Calculated properties

compound  symmetry  case  experiment  method  remark  result
AsCNb₂ MAX phase  -  (0001) in-plane biaxial strain of -1.2%  -  PET-OMat-S (machine-learned potential)  -  total energy per atom referenced to zero strain 3.986 meV atom⁻¹; mean in-plane stress (negative in compression) -3.663 GPa
monoclinic KNa₃NiO₃  #9  -  -  DFT (r2SCAN)  -  maximum atom-resolved spin moment 1.450 μ_B
monoclinic AlO₆Sr₂Ta  #12  -  -  MACE-MPA-0 (machine-learned potential)  -  formation energy per atom -3.23 eV atom⁻¹
tetragonal AgFe₂InTe₄  #121  (001) in-plane biaxial strain of +1.5%, no out-of-plane cell relaxation  -  MACE-MPA-0 (machine-learned potential)  -  total energy per atom referenced to zero strain 3.949 meV atom⁻¹; mean in-plane stress (negative in compression) 1.314 GPa
hexagonal ordered Pd₂Ge₀.₅Si₀.₅  #187  pressurized to 6 GPa  -  DFT (PBE)  -  electronic density of states near the Fermi level (within about 0.2 eV) 0.484 states/eV per atom
monoclinic ordered InGa₀.₅Al₀.₅S₃  #8  (010) in-plane biaxial strain of +3%  -  HSE06@PBE  -  theoretical minimum direct band gap 2.371 eV
orthorhombic Al₃Cu  #65  -  -  DFT (r2SCAN)  -  volume per atom 14.6 A^3/atom
NaLi2Bi3S6  C2/m  -1.5% biaxial strain in the (010) plane  -  DFT (r2SCAN)  -  total (electronic + ionic) dielectric constant 132.1
Pt₂S₂SeSnTe₃  -  free-standing 2D crystal, uniaxial Δa/a0 = +2.4%, with a the shortest lattice vector  -  r²SCAN+rVV10  -  total energy per atom referenced to zero strain 5.118 meV atom⁻¹; in-plane uniaxial stress (+ tensile, − compressive) 1.667 N/m
trigonal C₂N₅Nb₆W  #156  (0001) in-plane biaxial strain of +1%  -  DFT (PBEsol)  -  relative change in the (0001) interplanar spacing -0.381 %
half-Heusler FeSbTa  -  (001) in-plane biaxial strain of -1%  -  DFT (PBEsol)  -  lowest ω_opt(Γ) (< 0 if imaginary) 179.7 cm⁻¹; mean clamped-ion dielectric constant 20.82; mean long-wavelength refractive index 4.563
WN  Fm-3m  -  WN (P-6m2): volume = 10.23 Å³/atom (diffraction)  PET-OMat-S (machine-learned potential)  -  volume per atom 10.5 A^3/atom
orthorhombic ordered Sn₀.₅Si₀.₅O₂  #30  -  -  AM05  -  volume per atom 9.8 A^3/atom
MgZnO2  P3m1  +3% biaxial strain in the (0001) plane  Mg0.5Zn0.5O (alloy): band gap = 4.5 eV (film, metastable solid solution)  hybrid DFT (HSE06)  -  theoretical bandgap 3.37 eV
monoclinic InO₇ScSi₂  #5  -  -  SevenNet-0 (machine-learned potential)  -  volume per atom 12.1 A^3/atom
Co3PtSi8  Cmmm  -  -  GFN1-xTB (tight binding)  -  lowest ω_opt(Γ) (< 0 if imaginary) -35.55 cm⁻¹
orthorhombic FeRhSc  #74  (001) in-plane biaxial strain of -3%  -  DFT (PBE)  -  d_max from Fe to its first coordination shell 2.544 Å; relative change in the (001) interplanar spacing 3.219 %
orthorhombic HfO₄Si  #65  -  HfO4Si (amorphous): band gap = 6.0 eV  WC  -  theoretical bandgap 1.86 eV
trigonal Ag₆Co₅Ni  #156  -  -  PET-OMat-S (machine-learned potential)  -  formation energy per atom 0.29 eV atom⁻¹
BiRuO3  R3c  -  -  DFT (PBEsol)  -  cell length a 5.734 Å; c lattice constant 12.41 Å; crystallographic density Dx 10.09 g cm⁻³; average nearest-neighbor distance 2.098 Å
rutile SnO2  P42/mnm  +2% biaxial strain in the (001) plane, other dimensions held  -  SevenNet-l3i5 (machine-learned potential)  -  lowest ω_opt(Γ) (< 0 if imaginary) 134.2 cm⁻¹
tetragonal Si₂Ta  #139  -  -  optB88-vdW  -  electronic density of states near the Fermi level (within about 0.2 eV) 0.280 states/eV per atom
orthorhombic GeSi₂  #44  (001) in-plane biaxial strain of -0.8%  -  DFT (PBEsol)  -  lowest ω_opt(Γ) (< 0 if imaginary) 96.70 cm⁻¹
rhombohedral Ni₃O₆S  #146  -  -  DFT (r2SCAN)  not the ground state  volume per atom 9.1 A^3/atom
Mg2CdHgTe4  Cm  -0.75% biaxial strain in the (001) plane  -  mBJ  -  hole effective mass (harmonic mean over directions) 0.375 m_e
hexagonal ordered W₀.₅Mo₀.₅SeTe  #187  +2.25% uniaxial deformation along [11̄00]  -  PBE+rVV10L  -  electron effective mass 0.48 m_e
half-Heusler PdSnZr  -  -  volume = 21.05 Å³/atom (diffraction)  optB88-vdW  -  volume per atom 22.1 A^3/atom
tetragonal CaO₆PbSn₂  #123  -  -  DFT (PBE)  doubtful: it includes the strain energy of another functional's geometry  formation energy per atom -1.69 eV atom⁻¹
NiPtCu  P3m1  -  -  DFT (PBE)  -  electronic density of states near the Fermi level (within about 0.2 eV) 1.231 states/eV per atom; average Fermi velocity 3.033 10⁵ m/s; spin polarization near the Fermi level -65.53 %; maximum atom-resolved spin moment 0.565 μ_B
orthorhombic Ba₃Hf₂O₉Zr  #65  -  -  DFT (r2SCAN)  doubtful: it includes the strain energy of another functional's geometry  formation energy per atom -3.69 eV atom⁻¹
trigonal As₂Ga₃P  #156  (0001) in-plane biaxial strain of +1%  -  DFT (PBE)  -  volume per atom 23.1 A^3/atom
monoclinic ordered NiGe₀.₅Si₀.₅  #11  (100) in-plane biaxial strain of -0.8%  -  RPBE  -  electronic density of states near the Fermi level (within about 0.2 eV) 0.324 states/eV per atom; mean in-plane stress (negative in compression) -1.141 GPa